Calculated properties

r²SCAN gives Cs4NaPbNS3 in P-1 a formation enthalpy of -0.97 eV per atom.
r²SCAN predicts that the (110) surface of Co2MnAl in Fm-3m has an E_vac − EF of 4.73 eV.
HSE gives ordered Cs0.5Li0.5Ge in Fd-3m a calculated VBM–CBM gap of 0.97 eV.
r²SCAN predicts that bismuth sesquioxide in P-421c has a mean atomic volume of 17.4 A^3/atom. Measurements on it find a volume of 16.88 Å³/atom (diffraction).